Relaxed structures from a DFT study of Nb on Ge's site in GeSe2 (I-42d)

They can include metastable forms and reference structures, such as a clean host or a free molecule. Learned potentials proposed many of the starting structures, and made any amorphous part.

A periodic cell (Ge15NbSe32, charge +1), relaxed in r2SCAN+rVV10 with forces of up to 0.20 eV/Å left:
48
Lattice="-11.5864 0 0 0 -11.5864 0 -5.7932 -5.7932 9.6418" pbc="T T T"
Ge -5.793 -11.582 0.02
Ge -5.797 -5.789 0.004
Nb -11.582 -0.02 0.009
Se -10.128 -10.061 1.206
Se -4.343 -10.146 1.218
Se -7.235 -7.249 1.203
Se -1.449 -7.25 1.185
Se -10.149 -4.359 1.185
Se -4.354 -4.338 1.202
Se -1.479 -1.526 1.219
Se -7.241 -1.443 1.206
Ge -5.786 -8.683 2.407
Ge -5.794 -2.892 2.405
Ge -11.606 -8.621 2.465
Ge -11.584 -2.987 2.455
Se -10.166 -13.061 3.597
Se -4.351 -13.038 3.623
Se -13.008 -10.128 3.621
Se -7.238 -10.109 3.626
Se -4.325 -7.253 3.607
Se -13.08 -4.388 3.624
Se -7.246 -4.327 3.608
Se -10.15 -7.21 3.661
Ge -8.681 -14.466 4.813
Ge -14.477 -8.697 4.82
Ge -8.687 -8.682 4.834
Ge -2.904 -2.894 4.815
Se -13.037 -13.055 6.026
Se -7.248 -13.03 6.022
Se -10.132 -10.13 6.029
Se -4.335 -10.138 6.022
Se -12.994 -7.253 6
Se -7.255 -7.206 6.023
Se -4.331 -4.37 6.013
Se -10.167 -4.301 6.002
Ge -14.477 -11.594 7.22
Ge -8.694 -11.582 7.228
Ge -14.399 -5.767 7.164
Ge -8.759 -5.793 7.177
Se -13.026 -15.93 8.448
Se -7.285 -15.925 8.423
Se -15.938 -13.036 8.41
Se -10.135 -13.015 8.44
Se -13.04 -10.155 8.433
Se -7.23 -10.145 8.421
Se -15.835 -7.246 8.435
Se -10.133 -7.224 8.447
Ge -5.795 -11.597 9.615

A periodic cell (Ge15NbSe32, charge -1), relaxed in r2SCAN+rVV10 with forces of up to 0.14 eV/Å left:
48
Lattice="-11.5864 0 0 0 -11.5864 0 -5.7932 -5.7932 9.6418" pbc="T T T"
Ge -11.534 -5.803 0.053
Ge -5.817 -0.046 0.074
Nb -11.482 -0.192 0.297
Se -1.735 -1.803 0.715
Se -10.101 -9.798 1.022
Se -7.192 -7.237 1.211
Se -4.292 -4.349 1.172
Se -4.356 -10.183 1.262
Se -1.396 -7.234 1.278
Se -7.204 -1.495 1.337
Se -10.22 -4.327 1.35
Ge -11.863 -2.847 2.283
Ge -5.787 -8.696 2.435
Ge -11.517 -8.62 2.515
Ge -5.732 -2.982 2.483
Se -10.732 -12.422 2.701
Se -4.25 -13.052 3.597
Se -12.969 -10.14 3.649
Se -7.257 -10.115 3.638
Se -4.34 -7.246 3.624
Se -13.001 -4.337 3.749
Se -10.153 -7.196 3.813
Se -7.04 -4.389 3.782
Ge -8.771 -2.757 4.537
Ge -14.442 -8.669 4.805
Ge -14.503 -14.499 4.887
Ge -8.666 -8.693 4.91
Se -10.035 -10.272 6.039
Se -4.279 -10.15 6
Se -13.003 -7.197 5.993
Se -10.012 -4.359 5.982
Se -7.189 -13.248 6.106
Se -13.029 -13.084 6.105
Se -4.34 -4.368 6.114
Se -7.252 -7.299 6.183
Ge -8.561 -11.745 7.209
Ge -14.424 -11.546 7.26
Ge -14.43 -5.797 7.269
Ge -8.728 -5.767 7.299
Se -10.111 -13.079 8.446
Se -7.186 -10.236 8.423
Se -10.252 -7.255 8.407
Se -13.046 -15.949 8.536
Se -15.834 -12.996 8.491
Se -12.983 -10.119 8.478
Se -15.822 -7.315 8.457
Se -7.259 -16.063 8.669
Ge -11.52 -11.599 9.638

A periodic cell (Ge15NbSe32, charge -3), relaxed in r2SCAN+rVV10 with forces of up to 0.12 eV/Å left:
48
Lattice="-11.5864 0 0 0 -11.5864 0 -5.7932 -5.7932 9.6418" pbc="T T T"
Ge -11.549 -5.797 0.042
Ge -5.814 -0.023 0.04
Nb -11.548 -11.756 0.351
Se -1.861 -1.789 0.834
Se -9.98 -9.897 1.099
Se -4.29 -4.329 1.13
Se -7.191 -7.251 1.207
Se -4.351 -10.196 1.286
Se -1.404 -7.196 1.274
Se -10.259 -4.32 1.341
Se -7.2 -1.48 1.319
Ge -11.955 -2.862 2.263
Ge -5.776 -8.702 2.446
Ge -11.431 -8.612 2.434
Ge -5.74 -2.985 2.466
Se -10.752 -12.487 2.731
Se -4.295 -13.081 3.639
Se -12.949 -10.145 3.551
Se -4.319 -7.252 3.615
Se -7.18 -10.118 3.716
Se -7.047 -4.416 3.734
Se -10.069 -7.168 3.8
Se -13.028 -4.372 3.803
Ge -8.757 -2.75 4.504
Ge -14.384 -8.697 4.748
Ge -8.634 -8.659 4.91
Ge -14.532 -2.957 4.919
Se -12.929 -7.253 5.857
Se -10.02 -4.311 5.947
Se -10.021 -10.25 6.024
Se -4.268 -10.134 5.984
Se -7.177 -13.233 6.11
Se -13.046 -13.068 6.076
Se -7.248 -7.273 6.204
Se -4.327 -4.347 6.205
Ge -8.555 -11.731 7.194
Ge -14.444 -11.555 7.243
Ge -14.408 -5.917 7.288
Ge -8.711 -5.686 7.31
Se -10.278 -7.226 8.348
Se -10.122 -13.072 8.425
Se -7.179 -10.221 8.389
Se -13.029 -15.938 8.52
Se -15.837 -13 8.494
Se -12.996 -10.14 8.475
Se -15.919 -7.294 8.578
Se -7.311 -16.015 8.774
Ge -11.524 -11.606 9.638

A periodic cell (Ge15NbSe32, charge -3, atomic moments summing to 1.4 μB), relaxed in r2SCAN+rVV10 with forces of up to 0.13 eV/Å left:
48
Lattice="-11.5864 0 0 0 -11.5864 0 -5.7932 -5.7932 9.6418" pbc="T T T"
Ge -11.543 -5.813 0.084
Ge -5.807 -0.04 0.069
Nb -11.511 -0.263 0.385
Se -1.879 -1.849 0.764
Se -10.068 -9.721 0.943
Se -4.28 -4.34 1.116
Se -7.179 -7.258 1.165
Se -4.332 -10.196 1.276
Se -1.419 -7.171 1.345
Se -10.294 -4.303 1.389
Se -7.187 -1.495 1.351
Ge -11.998 -2.815 2.294
Ge -5.775 -8.698 2.421
Ge -11.465 -8.64 2.439
Ge -5.716 -3.006 2.474
Se -10.756 -12.44 2.741
Se -12.967 -10.144 3.601
Se -4.34 -7.241 3.605
Se -4.274 -13.1 3.651
Se -7.227 -10.104 3.654
Se -7.005 -4.446 3.75
Se -10.124 -7.188 3.789
Se -13.017 -4.373 3.849
Ge -8.746 -2.791 4.472
Ge -14.42 -8.681 4.762
Ge -8.652 -8.659 4.897
Ge -14.52 -14.549 4.952
Se -12.972 -7.226 5.906
Se -7.175 -13.22 6.045
Se -10.011 -10.254 6.032
Se -4.303 -10.115 5.97
Se -9.99 -4.334 5.96
Se -13.068 -13.044 6.104
Se -7.264 -7.279 6.201
Se -4.338 -4.344 6.247
Ge -8.538 -11.747 7.182
Ge -14.471 -11.511 7.257
Ge -14.42 -5.884 7.305
Ge -8.702 -5.694 7.342
Se -10.105 -13.078 8.417
Se -7.158 -10.252 8.392
Se -10.285 -7.229 8.355
Se -13.03 -15.958 8.54
Se -12.971 -10.106 8.453
Se -15.828 -7.335 8.528
Se -15.788 -12.991 8.551
Se -7.211 -16.046 8.656
Ge -11.519 -11.598 9.608

A periodic cell (Ge15NbSe32, charge -2, atomic moments summing to 0.7 μB), relaxed in r2SCAN+rVV10 with forces of up to 0.13 eV/Å left:
48
Lattice="-11.5864 0 0 0 -11.5864 0 -5.7932 -5.7932 9.6418" pbc="T T T"
Ge -11.541 -5.801 0.046
Ge -5.821 -0.051 0.061
Nb -11.505 -0.197 0.3
Se -1.799 -1.79 0.771
Se -10.026 -9.818 1.106
Se -7.185 -7.255 1.206
Se -4.29 -4.337 1.156
Se -4.357 -10.196 1.265
Se -1.413 -7.195 1.282
Se -10.245 -4.316 1.339
Se -7.203 -1.494 1.345
Ge -11.918 -2.848 2.265
Ge -5.778 -8.705 2.445
Ge -11.489 -8.609 2.455
Ge -5.73 -2.985 2.487
Se -10.743 -12.442 2.692
Se -4.263 -13.064 3.624
Se -12.951 -10.125 3.613
Se -4.325 -7.244 3.612
Se -7.202 -10.119 3.697
Se -10.143 -7.194 3.807
Se -12.996 -4.356 3.789
Se -7.034 -4.405 3.775
Ge -8.774 -2.76 4.513
Ge -14.422 -8.676 4.786
Ge -14.499 -14.517 4.897
Ge -8.667 -8.685 4.902
Se -10.034 -10.28 6.023
Se -4.271 -10.147 5.989
Se -12.995 -7.205 5.97
Se -10.024 -4.347 5.959
Se -7.193 -13.251 6.099
Se -13.035 -13.074 6.104
Se -4.332 -4.361 6.142
Se -7.275 -7.288 6.191
Ge -8.555 -11.742 7.2
Ge -14.434 -11.547 7.263
Ge -14.436 -5.83 7.276
Ge -8.725 -5.719 7.311
Se -10.11 -13.078 8.441
Se -7.184 -10.23 8.403
Se -10.272 -7.242 8.373
Se -13.049 -15.956 8.529
Se -15.828 -13.003 8.5
Se -12.987 -10.125 8.488
Se -15.816 -7.319 8.469
Se -7.257 -16.039 8.68
Ge -11.518 -11.604 9.64

A periodic cell (Ge15NbSe32, atomic moments summing to 0.8 μB), relaxed in r2SCAN+rVV10 with forces of up to 0.20 eV/Å left:
48
Lattice="-11.5864 0 0 0 -11.5864 0 -5.7932 -5.7932 9.6418" pbc="T T T"
Ge -5.793 -11.57 0.028
Ge -5.798 -5.79 0.001
Se -10.122 -10.086 1.249
Se -4.341 -10.147 1.245
Se -7.234 -7.253 1.199
Se -1.45 -7.213 1.186
Se -10.154 -4.36 1.169
Se -4.363 -4.329 1.196
Se -1.492 -1.511 1.233
Se -7.243 -1.433 1.22
Ge -5.787 -8.679 2.422
Ge -11.572 -8.601 2.43
Ge -11.622 -2.981 2.41
Ge -5.803 -2.891 2.416
Se -10.171 -13.075 3.558
Se -4.352 -13.051 3.635
Se -13.007 -10.097 3.593
Se -4.333 -7.245 3.621
Se -13.063 -4.399 3.641
Se -7.245 -4.333 3.621
Se -7.229 -10.102 3.651
Se -10.122 -7.18 3.65
Ge -14.456 -8.684 4.816
Ge -8.699 -8.659 4.827
Ge -8.717 -2.889 4.797
Ge -2.893 -2.911 4.816
Se -13.032 -13.038 6.006
Se -7.28 -13.02 5.987
Se -10.146 -10.122 6.011
Se -4.318 -10.145 5.999
Se -12.969 -7.253 5.976
Se -7.289 -7.199 6.043
Se -4.304 -4.365 6.036
Se -10.203 -4.301 5.975
Ge -14.479 -11.6 7.211
Ge -8.706 -11.572 7.21
Ge -14.389 -5.802 7.194
Ge -8.778 -5.751 7.195
Se -13.011 -15.925 8.449
Se -7.302 -15.889 8.38
Se -15.949 -13.041 8.392
Se -10.133 -13.013 8.438
Se -13.051 -10.159 8.438
Se -7.235 -10.138 8.395
Se -15.879 -7.251 8.355
Se -10.164 -7.215 8.437
Ge -5.799 -11.59 9.598
Nb -5.804 -5.792 9.627

A periodic cell (Ge15NbSe32, charge -5), relaxed in r2SCAN+rVV10 with forces of up to 0.14 eV/Å left:
48
Lattice="-11.5864 0 0 0 -11.5864 0 -5.7932 -5.7932 9.6418" pbc="T T T"
Ge -5.766 -5.808 0.014
Ge -11.5 -5.534 0.246
Nb -11.441 -0.429 0.455
Se -10.24 -9.619 0.624
Se -4.354 -10.26 1.098
Se -1.756 -1.798 1.144
Se -7.188 -7.322 1.172
Se -4.294 -4.4 1.209
Se -7.188 -1.562 1.174
Se -1.408 -7.04 1.326
Se -10.287 -4.222 1.709
Ge -11.477 -8.617 2.288
Ge -5.726 -8.792 2.354
Ge -5.74 -2.947 2.453
Se -10.295 -12.227 2.581
Ge -11.849 -2.62 2.916
Se -12.952 -10.224 3.28
Se -7.254 -10.205 3.516
Se -4.265 -7.326 3.518
Se -4.368 -13.032 3.629
Se -10.047 -7.26 3.659
Se -7.076 -4.328 3.756
Se -13.611 -4.65 4.134
Ge -8.709 -14.269 4.715
Ge -14.273 -8.787 4.65
Ge -8.623 -8.746 4.803
Ge -3.224 -14.539 5.117
Se -4.267 -10.137 5.841
Se -12.745 -7.722 5.948
Se -13.122 -12.996 6.002
Se -9.969 -10.286 6.019
Se -7.189 -7.346 6.049
Se -9.961 -4.383 6.023
Se -7.08 -13.206 6.311
Se -4.649 -15.412 6.693
Ge -14.62 -5.921 6.753
Ge -14.427 -11.429 7.205
Ge -8.475 -11.651 7.286
Ge -8.634 -5.832 7.293
Se -13.128 -16.149 8.299
Se -10.175 -7.351 8.336
Se -10.078 -12.998 8.447
Se -12.878 -10.074 8.409
Se -7.2 -10.071 8.502
Se -15.918 -7.388 8.519
Se -15.795 -12.717 8.62
Se -7.192 -16.224 8.695
Ge -11.649 -5.885 9.492

A periodic cell (Ge15NbSe32, charge -4, atomic moments summing to 0.7 μB), relaxed in r2SCAN+rVV10 with forces of up to 0.13 eV/Å left:
48
Lattice="-11.5864 0 0 0 -11.5864 0 -5.7932 -5.7932 9.6418" pbc="T T T"
Ge -11.503 -5.612 0.212
Nb -11.465 -0.422 0.366
Se -10.284 -9.621 0.696
Se -1.79 -1.841 0.92
Se -4.341 -10.253 1.155
Se -7.162 -7.307 1.179
Se -4.28 -4.381 1.155
Se -7.165 -1.527 1.191
Se -1.421 -7.036 1.382
Se -10.246 -4.217 1.559
Ge -5.738 -8.781 2.38
Ge -11.523 -8.626 2.369
Ge -5.725 -2.966 2.427
Se -10.419 -12.266 2.572
Ge -11.879 -2.656 2.705
Se -12.959 -10.216 3.444
Se -7.261 -10.189 3.544
Se -4.286 -13.057 3.57
Se -4.294 -7.312 3.556
Se -10.096 -7.256 3.711
Se -7.026 -4.381 3.719
Se -13.561 -4.746 4.44
Ge -8.677 -14.301 4.601
Ge -14.364 -8.776 4.724
Ge -8.635 -8.732 4.828
Ge -3.226 -14.503 5.131
Se -4.316 -10.161 5.905
Se -13.158 -12.984 6.032
Se -9.961 -10.326 5.996
Se -9.934 -4.366 5.951
Se -12.876 -7.671 6.088
Se -7.211 -7.329 6.085
Se -7.079 -13.243 6.22
Se -4.644 -15.481 6.686
Ge -14.431 -5.702 6.752
Ge -8.47 -11.717 7.252
Ge -14.449 -11.429 7.263
Ge -8.658 -5.796 7.289
Se -10.218 -7.328 8.303
Se -13.028 -16.007 8.357
Se -10.07 -13.07 8.42
Se -7.172 -10.149 8.448
Se -15.83 -7.26 8.4
Se -12.883 -10.085 8.454
Se -15.781 -12.798 8.636
Se -7.222 -16.161 8.703
Ge -11.616 -5.858 9.523
Ge -11.519 -11.634 9.626

A periodic cell (Ge15NbSe32, charge -3), relaxed in r2SCAN+rVV10 with forces of up to 0.19 eV/Å left:
48
Lattice="-11.5864 0 0 0 -11.5864 0 -5.7932 -5.7932 9.6418" pbc="T T T"
Ge -5.785 -5.698 0.064
Se -1.391 -1.381 0.926
Se -10.014 -10.042 1.059
Se -4.363 -10.025 1.14
Se -1.422 -7.279 1.118
Se -7.262 -7.195 1.191
Se -10.245 -4.462 1.311
Se -4.316 -4.285 1.265
Se -7.19 -1.372 1.275
Ge -11.527 -8.731 2.303
Ge -11.796 -2.877 2.332
Ge -5.832 -8.67 2.403
Ge -5.675 -2.722 2.49
Se -10.146 -13.069 3.448
Se -13.069 -10.191 3.372
Se -10.095 -7.263 3.547
Se -4.313 -7.258 3.545
Se -4.237 -12.888 3.615
Se -7.223 -10.111 3.688
Se -13.163 -4.164 3.719
Se -7.124 -4.228 3.664
Ge -14.357 -8.702 4.683
Ge -8.721 -8.67 4.835
Ge -8.768 -2.886 4.752
Ge -14.67 -14.465 5.209
Se -12.84 -7.263 5.639
Se -10.269 -4.382 5.805
Se -12.965 -12.792 5.939
Se -7.325 -13.028 5.991
Se -10.189 -10.131 5.998
Se -4.26 -10.01 6.011
Se -7.328 -7.179 6.053
Se -4.907 -4.936 6.993
Ge -8.724 -11.559 7.207
Ge -14.387 -11.464 7.198
Ge -8.877 -5.729 7.2
Ge -14.469 -6.225 7.329
Se -13.072 -16.033 8.339
Se -15.909 -12.956 8.289
Se -7.241 -10.131 8.391
Se -10.287 -7.254 8.36
Se -7.697 -15.859 8.526
Se -10.147 -12.952 8.488
Se -13.063 -10.041 8.574
Se -15.666 -7.576 8.967
Nb -5.58 -5.715 9.266
Ge -11.602 -17.319 9.614
Ge -5.789 -11.599 9.582

A periodic cell (Ge15NbSe32, charge -3), relaxed in r2SCAN+rVV10 with forces of up to 0.22 eV/Å left:
48
Lattice="-11.5864 0 0 0 -11.5864 0 -5.7932 -5.7932 9.6418" pbc="T T T"
Ge -5.803 -5.833 0.007
Se -10.285 -10.059 0.895
Se -1.521 -1.323 0.855
Se -10.212 -4.333 1.105
Se -4.325 -4.33 1.131
Se -7.267 -7.226 1.248
Se -1.459 -7.143 1.247
Se -7.144 -1.426 1.195
Se -4.398 -10.136 1.303
Ge -11.533 -8.673 2.325
Ge -11.808 -2.921 2.289
Ge -5.712 -2.882 2.397
Ge -5.945 -8.77 2.507
Se -10.144 -13.052 3.345
Se -13.069 -10.128 3.472
Se -10.152 -7.318 3.618
Se -4.406 -7.294 3.607
Se -7.217 -4.285 3.553
Se -4.262 -13.101 3.672
Se -7.376 -10.116 3.705
Se -13.044 -4.444 3.794
Ge -8.742 -2.804 4.66
Ge -2.868 -8.708 4.75
Ge -14.45 -2.986 4.949
Ge -8.711 -8.562 5.228
Se -10.11 -4.351 5.789
Se -7.316 -12.989 5.924
Se -10.315 -10.374 5.879
Se -4.324 -10.163 5.945
Se -12.948 -7.303 5.897
Se -13.021 -12.985 6.028
Se -4.322 -4.408 6.178
Se -6.707 -6.596 6.741
Ge -14.488 -11.559 7.224
Ge -8.834 -11.626 7.161
Ge -14.357 -5.918 7.27
Ge -8.618 -5.392 7.334
Se -7.309 -10.174 8.317
Se -10.104 -7.064 8.259
Se -12.971 -15.912 8.408
Se -15.974 -13.023 8.352
Se -10.132 -13.099 8.528
Se -13.075 -10.151 8.517
Se -15.634 -7.345 8.633
Se -7.613 -15.445 8.741
Nb -5.95 -5.789 9.136
Ge -11.527 -17.34 9.614
Ge -5.839 -11.573 9.577

A periodic cell (Ge15NbSe32, charge -4, atomic moments summing to 0.7 μB), relaxed in r2SCAN+rVV10 with forces of up to 0.14 eV/Å left:
48
Lattice="-11.5864 0 0 0 -11.5864 0 -5.7932 -5.7932 9.6418" pbc="T T T"
Ge -11.535 -5.705 0.055
Se -10.33 -10.187 0.985
Se -7.104 -1.601 0.971
Se -4.357 -4.43 1.065
Se -4.406 -10.19 1.243
Se -7.28 -7.292 1.25
Se -1.397 -7.145 1.253
Se -10.195 -4.283 1.299
Se -1.525 -1.599 1.279
Ge -5.708 -2.94 2.328
Ge -11.504 -8.679 2.357
Ge -5.937 -8.873 2.525
Ge -11.633 -2.946 2.878
Se -9.726 -12.683 3.257
Se -7.527 -10.398 3.344
Se -13.06 -10.094 3.53
Se -13.546 -4.727 3.516
Se -4.393 -7.263 3.554
Se -7.225 -4.234 3.579
Se -4.391 -13.147 3.697
Se -10.094 -7.42 3.711
Ge -8.657 -14.186 4.642
Ge -2.892 -8.655 4.758
Ge -2.991 -3.147 4.835
Ge -8.415 -8.75 5.008
Se -10.148 -4.166 5.634
Se -13.081 -13.123 5.864
Se -4.338 -10.17 5.907
Se -10.142 -10.233 6.041
Se -13.02 -7.313 6.043
Se -7.214 -13.063 6.152
Se -4.431 -4.364 6.282
Se -6.673 -6.726 6.996
Ge -14.516 -11.68 7.105
Ge -8.615 -5.353 7.203
Ge -8.74 -11.621 7.264
Ge -14.472 -5.886 7.292
Se -10.133 -7.022 8.094
Se -13.005 -15.933 8.377
Se -15.977 -13.028 8.382
Se -13.099 -10.251 8.351
Se -10.151 -13.1 8.508
Se -7.271 -10.165 8.453
Se -15.594 -7.3 8.738
Se -7.61 -15.559 8.841
Nb -6.176 -5.946 9.376
Ge -11.523 -5.794 9.529
Ge -11.675 -11.68 9.622

A periodic cell (Ge15NbSe32, charge -3), relaxed in r2SCAN+rVV10 with forces of up to 0.11 eV/Å left:
48
Lattice="-11.5864 0 0 0 -11.5864 0 -5.7932 -5.7932 9.6418" pbc="T T T"
Ge -11.526 -5.72 0.064
Se -10.33 -10.091 0.978
Se -4.376 -4.4 1.035
Se -7.133 -1.568 0.995
Se -4.412 -10.177 1.209
Se -7.287 -7.278 1.223
Se -1.405 -7.166 1.244
Se -1.479 -1.528 1.245
Se -10.188 -4.291 1.315
Ge -5.738 -2.951 2.317
Ge -11.552 -8.661 2.423
Ge -5.949 -8.859 2.485
Ge -11.646 -2.959 2.846
Se -9.73 -12.724 3.339
Se -7.518 -10.368 3.356
Se -4.417 -7.277 3.546
Se -13.524 -4.715 3.508
Se -4.389 -13.139 3.644
Se -13.074 -10.119 3.555
Se -7.219 -4.262 3.588
Se -10.119 -7.395 3.725
Ge -8.599 -14.209 4.688
Ge -2.929 -8.675 4.755
Ge -3.003 -3.132 4.806
Ge -8.411 -8.717 5.011
Se -10.067 -4.21 5.731
Se -13.1 -13.13 5.857
Se -4.364 -10.178 5.916
Se -10.119 -10.21 6.049
Se -13.041 -7.321 6.022
Se -7.173 -13.047 6.171
Se -4.455 -4.364 6.24
Se -6.669 -6.715 6.972
Ge -14.522 -11.676 7.106
Ge -14.489 -5.882 7.238
Ge -8.722 -11.608 7.265
Ge -8.623 -5.419 7.255
Se -10.143 -7.062 8.123
Se -13.084 -10.247 8.323
Se -13.062 -15.962 8.393
Se -15.96 -13.03 8.398
Se -10.142 -13.099 8.482
Se -7.26 -10.164 8.48
Se -15.655 -7.338 8.699
Se -7.576 -15.593 8.83
Nb -6.048 -5.932 9.397
Ge -11.54 -5.799 9.533
Ge -11.668 -11.68 9.595

A periodic cell (Ge15NbSe32, charge -5), relaxed in r2SCAN+rVV10 with forces of up to 0.18 eV/Å left:
48
Lattice="-11.5864 0 0 0 -11.5864 0 -5.7932 -5.7932 9.6418" pbc="T T T"
Ge -5.89 -5.88 0.017
Ge -11.599 -5.737 0.084
Se -10.355 -10.119 0.913
Se -6.995 -1.576 0.998
Se -4.348 -4.474 1.137
Se -1.513 -1.454 1.183
Se -4.342 -10.199 1.255
Se -7.277 -7.314 1.267
Se -1.451 -7.196 1.282
Se -10.248 -4.322 1.303
Ge -11.524 -8.717 2.357
Ge -5.678 -2.935 2.388
Ge -5.913 -8.906 2.504
Se -9.71 -12.613 3.04
Ge -11.614 -2.929 2.967
Se -7.524 -10.4 3.327
Se -13.076 -10.114 3.58
Se -4.404 -7.294 3.579
Se -13.588 -4.68 3.552
Se -7.265 -4.197 3.592
Se -10.127 -7.42 3.704
Se -4.361 -13.138 3.765
Ge -8.791 -14.106 4.532
Ge -2.896 -8.658 4.805
Ge -2.986 -3.128 4.928
Ge -8.459 -8.764 4.992
Se -10.525 -3.87 5.285
Se -13.09 -13.109 5.999
Se -10.166 -10.272 6.031
Se -4.371 -10.107 6.001
Se -12.993 -7.319 6.047
Se -7.316 -13.094 6.116
Se -4.391 -4.387 6.378
Ge -8.421 -5.462 6.914
Se -6.502 -7.002 7.068
Ge -14.562 -11.646 7.173
Ge -8.781 -11.655 7.279
Ge -14.402 -5.899 7.373
Se -10.029 -7.088 8.055
Se -12.861 -15.945 8.354
Se -16.02 -13.032 8.41
Se -13.119 -10.23 8.425
Se -10.187 -13.127 8.537
Se -7.322 -10.188 8.47
Se -7.615 -15.594 8.703
Se -15.45 -7.192 8.961
Nb -6.214 -5.923 9.237
Ge -11.373 -5.847 9.468

A periodic cell (Ge31NbSe64, charge +1), relaxed in r2SCAN+rVV10:
96
Lattice="0 -11.5864 -9.6418 -11.5864 0 -9.6418 11.5864 0 -9.6418" pbc="T T T"
Se -1.425 -10.102 -25.307
Ge -2.905 -8.688 -24.09
Se -4.34 -10.153 -22.909
Se 1.454 -10.131 -22.905
Se -1.464 -7.24 -22.896
Se -1.446 -10.154 -20.494
Se 4.34 -10.152 -20.497
Se -7.236 -10.147 -20.473
Se -4.349 -7.23 -20.496
Se 1.456 -7.242 -20.496
Se -1.438 -4.368 -20.502
Ge 5.773 -11.582 -19.275
Ge -0.002 -5.817 -19.294
Ge 5.793 -5.792 -19.268
Nb -0.001 0 -19.272
Se -10.13 -10.071 -18.06
Se -4.34 -10.127 -18.082
Se 1.442 -10.141 -18.079
Se 7.231 -10.148 -18.076
Se -7.236 -7.246 -18.093
Se -1.439 -7.246 -18.075
Se 4.352 -7.242 -18.073
Se 1.447 -4.355 -18.099
Se -4.348 -4.338 -18.099
Se -1.451 -1.524 -18.064
Ge -5.796 -8.69 -16.885
Ge -0.002 -8.703 -16.874
Ge 5.801 -8.682 -16.877
Ge 5.786 -2.907 -16.875
Ge 0.012 -3 -16.816
Se -7.255 -10.116 -15.673
Se -1.461 -10.129 -15.666
Se 4.346 -10.119 -15.683
Se 1.429 -7.254 -15.659
Se 7.248 -7.252 -15.665
Se -4.359 -7.245 -15.675
Se -7.231 -4.342 -15.681
Se 4.335 -4.34 -15.67
Se -4.329 -1.476 -15.672
Se 1.421 -1.494 -15.663
Se -10.123 -7.194 -15.629
Se -1.467 -4.401 -15.633
Ge -2.91 -8.683 -14.473
Ge 2.903 -8.681 -14.478
Ge -8.673 -2.902 -14.475
Ge -8.684 -8.677 -14.448
Ge -2.9 -2.915 -14.447
Ge 2.907 -2.903 -14.447
Se 1.484 -10.163 -13.269
Se -4.398 -10.115 -13.289
Se -1.466 -7.255 -13.254
Se -7.239 -7.23 -13.256
Se 4.344 -7.249 -13.266
Se 7.243 -4.335 -13.26
Se -7.186 -1.469 -13.291
Se -1.452 -1.459 -13.264
Se 4.342 -1.435 -13.27
Se -4.347 -4.355 -13.249
Se -10.117 -4.324 -13.249
Se 1.466 -4.346 -13.247
Ge 2.991 -11.574 -12.119
Ge 2.907 -5.803 -12.059
Ge 8.677 -5.791 -12.061
Ge -2.887 -0.003 -12.061
Ge 2.889 -0.002 -12.061
Ge 8.599 -0.011 -12.119
Ge -8.687 -5.792 -12.048
Ge -2.9 -5.799 -12.047
Se -1.505 -10.144 -10.869
Se 1.434 -7.224 -10.859
Se 4.341 -4.359 -10.85
Se -10.077 -1.438 -10.861
Se -4.343 -1.435 -10.856
Se 1.445 -1.438 -10.854
Se -4.342 -7.227 -10.83
Se -7.249 -4.36 -10.83
Se -1.459 -4.349 -10.848
Se 7.237 -1.438 -10.834
Ge 0.003 -5.772 -9.649
Ge 5.793 -5.793 -9.648
Ge -5.77 -0.002 -9.631
Ge 0.001 -0.002 -9.641
Se -1.443 -7.236 -8.455
Se -4.35 -4.342 -8.434
Se 1.442 -4.344 -8.433
Se 4.345 -1.454 -8.437
Se -7.227 -1.435 -8.43
Se -1.439 -1.446 -8.432
Ge -0.011 -8.597 -7.174
Ge 0.001 -2.892 -7.232
Ge 5.798 -2.9 -7.245
Se -1.435 -4.336 -6.019
Se -4.347 -1.471 -6.037
Se 1.458 -1.461 -6.025
Ge -2.9 -2.906 -4.834
Se -1.482 -1.423 -3.629
